Simulation summary

In the lab, undoped Ga0.5In0.5As (alloy, F-43m) shows a band gap of 0.75 eV. Within hybrid DFT (HSE06), a neutral Ga antisite on the In site in InGaAs<sub>2</sub> [P3m1] (36-atom supercell) is found to have a calculated width of the largest electronic gap close to E<sub>F</sub> of 0.556 eV and a calculated occupied-unoccupied gap of 0.556 eV.
A neutral P-site vacancy (site 5 of 6) in InAl<sub>5</sub>P<sub>6</sub> [P3m1] (48-atom supercell) was studied in hybrid DFT (HSE06), where its calculated width of the largest electronic gap close to E<sub>F</sub> equals 0.516 eV and its calculated occupied-unoccupied gap equals 0.000 eV.
HfSnS4 [Imma] was studied in DFT-PBE, where its calculated width of the largest electronic gap close to E<sub>F</sub> equals 0.353 eV and its calculated occupied-unoccupied gap equals 0.353 eV.
Within DFT (LDA), PdZnP<sub>4</sub> [Pc] is found to have a calculated width of the largest electronic gap close to E<sub>F</sub> of 0.470 eV and a calculated occupied-unoccupied gap of 0.470 eV.
Pb substituting for Ga in AlGaN2 [P3m1] (1 in 9) was studied in hybrid DFT (HSE06), where its calculated width of the largest electronic gap close to E<sub>F</sub> equals 1.836 eV, its calculated occupied-unoccupied gap equals 0.655 eV, its total spin moment m<sub>s</sub> of the cell equals 0.988 μB and its highest spin moment of any atom equals 0.203 μB.
Within PBE0@PBE, neutral interstitial B in Na<sub>3</sub>BN<sub>2</sub> [P2<sub>1</sub>/c] (24-atom supercell) (remark: doubtful) is found to have a calculated width of the largest electronic gap close to E<sub>F</sub> of 2.246 eV.
In the lab, undoped Pb2ScNbO6 (alloy, Pm-3m) shows a band gap of 3.2 eV (optical absorption edge). A neutral O-site vacancy (next to 1 Nb) in Pb<sub>2</sub>ScNbO<sub>6</sub> [Amm2] (30-atom supercell) was studied in hybrid DFT (HSE06), where its calculated width of the largest electronic gap close to E<sub>F</sub> equals 1.946 eV and its calculated occupied-unoccupied gap equals 0.656 eV.
A neutral Ga antisite on the Al site in ZnAlGaSe<sub>4</sub> [I-4] (35-atom supercell) was studied in HSE06@PBE, where its calculated width of the largest electronic gap close to E<sub>F</sub> equals 2.767 eV and its calculated occupied-unoccupied gap equals 2.767 eV.
I replacing S in a sheet of InS (1 out of 18) was studied in HSE06+D3(BJ), where its calculated width of the largest electronic gap close to E<sub>F</sub> equals 2.393 eV, its calculated occupied-unoccupied gap equals 0.000 eV, its total spin moment m<sub>s</sub> of the cell equals 0.999 μB and its highest spin moment of any atom equals 0.033 μB.
Zn substituting for Ga in a sheet of InGaTe2 (1 in 9) was studied in PBEsol+D3, where its calculated width of the largest electronic gap close to E<sub>F</sub> equals 0.906 eV and its calculated occupied-unoccupied gap equals 0.000 eV.
A neutral P antisite on the B site (next to 2 N) in B<sub>3</sub>NP<sub>2</sub> [Imm2] (30-atom supercell) was studied in GFN1-xTB (tight binding), where its calculated width of the largest electronic gap close to E<sub>F</sub> equals 1.869 eV and its calculated occupied-unoccupied gap equals 1.869 eV.
Neutral interstitial Mg in Mg<sub>2</sub>NCl [R-3m] (28-atom supercell) was studied in PBE0@PBE, where its calculated width of the largest electronic gap close to E<sub>F</sub> equals 2.694 eV and its calculated occupied-unoccupied gap equals 1.849 eV.
HfZr<sub>3</sub>O<sub>8</sub> [Amm2] was studied in HSE06@PBE, where its calculated width of the largest electronic gap close to E<sub>F</sub> equals 6.165 eV and its calculated occupied-unoccupied gap equals 6.165 eV.
Measurements on undoped Mg2SiO4 (forsterite, Pnma) find an optical gap of 7.5 eV (single crystal, onset of absorption, possibly excitonic, band gap may be higher, optical transmission). Within PBE0@PBE, F replacing O (site 1 of 2) in Mg<sub>2</sub>SiO<sub>4</sub> [P-3m1] (1 out of 24) is found to have a calculated width of the largest electronic gap close to E<sub>F</sub> of 3.639 eV, a calculated occupied-unoccupied gap of 2.751 eV, a total spin moment m<sub>s</sub> of the cell of 1 μB and a highest spin moment of any atom of 0.299 μB.
Experimentally, undoped HfO2 (monoclinic, P21/c) has a band gap of 5.8 eV. Within SCAN, N replacing O (4-fold site) in monoclinic HfO<sub>2</sub> [P2<sub>1</sub>/c] (x_N = 12.5%) is found to have a calculated width of the largest electronic gap close to E<sub>F</sub> of 2.931 eV and a calculated occupied-unoccupied gap of 0.582 eV.
In experiments on Mo0.25W0.75S2 (alloy, P63/mmc), the optical gap is 1.9 eV (1 layer, reflectance contrast at room temperature). Vanadium replacing Mo in W<sub>3</sub>MoS<sub>8</sub> [P-6m2] (1 out of 4) was studied in r2SCAN+D3(BJ), where its calculated width of the largest electronic gap close to E<sub>F</sub> equals 0.762 eV and its calculated occupied-unoccupied gap equals 0.000 eV.
N replacing Se (site 1 of 3) in MgCdSSe [Pmm2] (1 out of 6) was studied in DFT-PBEsol (remark: doubtful: the moment doesn't fit the electron count, so bands are partly filled on this k-mesh), where its calculated width of the largest electronic gap close to E<sub>F</sub> equals 1.483 eV and its calculated occupied-unoccupied gap equals 0.000 eV.
Within DFT-PBEsol, a neutral Ta-site vacancy in monoclinic LaTaO<sub>4</sub> [P2<sub>1</sub>/c] (24-atom supercell) is found to have a calculated width of the largest electronic gap close to E<sub>F</sub> of 2.468 eV and a calculated occupied-unoccupied gap of 0.799 eV.
Experimentally, undoped SnO2 (tetragonal, P42/mnm) has a band gap of 3.6 eV. Within WC, a neutral F interstitial in rutile SnO<sub>2</sub> [P4<sub>2</sub>/mnm] (24-atom supercell) is found to have a calculated width of the largest electronic gap close to E<sub>F</sub> of 0.566 eV and a calculated occupied-unoccupied gap of 0.566 eV.
A neutral Re-site vacancy in a sheet of Li<sub>2</sub>ReCl<sub>6</sub> (36-atom supercell) was studied in DFT-PBE, where its calculated width of the largest electronic gap close to E<sub>F</sub> equals 0.431 eV and its calculated occupied-unoccupied gap equals 0.000 eV.
A neutral K antisite on the Na site in KNaI<sub>2</sub> [R-3m] (28-atom supercell) was studied in HSE06@PBE, where its calculated width of the largest electronic gap close to E<sub>F</sub> equals 4.807 eV and its calculated occupied-unoccupied gap equals 4.807 eV.
Within PBE+D3(BJ), In<sub>2</sub>GaAlO<sub>6</sub> [P-6m2] is found to have a calculated width of the largest electronic gap close to E<sub>F</sub> of 1.863 eV and a calculated occupied-unoccupied gap of 1.863 eV.
Within DFT-PBE, a neutral Y-site vacancy in Y<sub>3</sub>TlZnP<sub>4</sub> [P-43m] (36-atom supercell) is found to have a calculated width of the largest electronic gap close to E<sub>F</sub> of 0.845 eV and a calculated occupied-unoccupied gap of 0.000 eV.
Within DFT (r2SCAN), a neutral Ge-site vacancy (site 3 of 3) in ZrGe<sub>3</sub>O<sub>8</sub> [Pmmm] (36-atom supercell) is found to have a calculated width of the largest electronic gap close to E<sub>F</sub> of 1.015 eV and a calculated occupied-unoccupied gap of 0.000 eV.